{"formula": "SbAlCl6", "sg": "C2/m, #12", "xc": "r2SCAN50", "calculated smallest direct gap [eV]": 7.144}
{"formula": "ZnBa3Se4", "sg": "R-3c, #167", "xc": "evGW@r2SCAN", "calculated smallest direct gap [eV]": 3.213, "median energy of the optical transitions [eV]": 7.014}
{"formula": "C4H6I2N2Zn", "sg": "Cmcm, #63", "xc": "DD-PBE0+SOC", "calculated smallest direct gap [eV]": 6.500}
{"formula": "ZrSnS2Se2", "sg": "P3m1", "case": "+2.4% biaxial strain in the (0001) plane, other dimensions held", "xc": "rev-vdW-DF2", "calculated smallest direct gap [eV]": 1.214}
{"formula": "ZrGe4SiN8", "sg": "I-4, #82", "xc": "hybrid DFT (HSE06)", "calculated smallest direct gap [eV]": 3.274}
{"formula": "PbCaCs2Br6", "sg": "Fm-3m, #225", "xc": "hybrid DFT (HSE06)", "calculated smallest direct gap [eV]": 4.651, "hole mass (harmonic mean over directions) [m_e]": 1.216}
{"formula": "Bi2LaO4Cl", "sg": "P4/mmm, #123", "case": "in the TmBi2O4Cl lattice", "xc": "hybrid DFT (HSE06)", "calculated smallest direct gap [eV]": 2.875, "measured": "unstrained Bi2LaO4Cl (P21/c): band gap 2.79 eV (powder, optical absorption edge)"}
{"formula": "ZnHgCd3S5", "sg": "R3m, #160", "xc": "evGW0@r2SCAN", "calculated smallest direct gap [eV]": 1.519}